Simulation summary

As measured, BaIrF6 (R-3) has a volume of 14.38 Å³/atom (293 K, diffraction). BaIrF6 in R-3m was studied in GGA-PBEsol, where its average volume per atom equals 14.5 A^3/atom. Within HSE, LaScAl2O6 in P-3m1 (+0.5% uniaxial strain along [11-20]) is found to have a theoretical electronic band gap of 5.04 eV. Cu₁₂FeIn₃ in P4/mmm (+1.5% uniaxial strain along [100]) was studied in HSE12s, where its magnetic moment equals 0.21 μ_B/atom. ordered SnZnTe₀.₅S₀.₅Se in P3m1 (at 2 GPa) was studied in HSE, where its theoretical min. direct gap equals 0.286 eV. Experimentally, unstrained ZnS (6H, P63mc) has a band gap of 3.84 eV. Within HSE, 6H-zinc monosulfide in P6₃mc (-1.5% uniaxial strain along [11-20]) (remark: doubtful: the cell may not be fully relaxed) is found to have a theoretical electronic band gap of 3.30 eV. CH₆F₆N₃As in R3̄m was studied in rVV10, where its average volume per atom equals 9.6 A^3/atom. A sheet of InCl3 was studied in HSE, where its electron affinity (EA) equals 3.78 eV. Within GGA-PBEsol, Mn₃Si₂ in R3̄m is found to have a heat of formation of -0.31 eV atom⁻¹. MnFeNi6 in P4/mmm (+2.4% shear strain between [110] and [001]) was studied in MACE-MPA-0 (machine-learned potential), where its strain energy per atom equals 2.646 meV atom⁻¹ and its tangential stress equals 3.127 GPa. WRu3CoSi5 in P4mm was studied in PET-OMat-S (machine-learned potential), where its G_VRH equals 86.27 GPa, its Hill Young's modulus EH equals 229.9 GPa, its C11 equals 351.3 GPa, its C12 equals 177.2 GPa, its C13 equals 152.5 GPa and its C33 equals 392.6 GPa. PtRu₃ in Imm2 was studied in SevenNet-0 (machine-learned potential), where its heat of formation equals 0.01 eV atom⁻¹. Within r²SCAN, ordered Sn₂BTe₀.₅Se₀.₅ in P6̄m2 is found to have a crystal density of 7.025 g/cc, a mean nearest-neighbor separation of 2.637 angstrom, an a-axis length of 3.749 angstrom, a c-axis lattice parameter of 13.65 angstrom and an average nearest-neighbor distance at the 6-coordinate B site of 2.502 angstrom. AsGa₂In₂N₃ in P3m1 (-1.6% uniaxial strain along [0001]) was studied in GGA-PBEsol, where its electronic density of states near the Fermi level (within about 0.2 eV) equals 0.091 states/eV per atom, its strain energy per atom equals 2.119 meV atom⁻¹ and its uniaxial stress (+ tensile, − compressive) equals -2.634 GPa. Within mBEEF, VCrN in P-31m is found to have an electronic density of states near the Fermi level (within about 0.4 eV) of 0.879 states/eV per atom. In experiments on UO2Cl2 (Pnma), the volume is 20.99 Å³/atom (diffraction). Within SevenNet-l3i5+D3(BJ) (machine-learned potential), UO₂Cl₂ (uranyl dichloride) in R3̄m is found to have an average volume per atom of 19.4 A^3/atom. Within evGW@r2SCAN, AsMgPSi in C2 (I212121 order) is found to have a theoretical electronic band gap of 1.93 eV.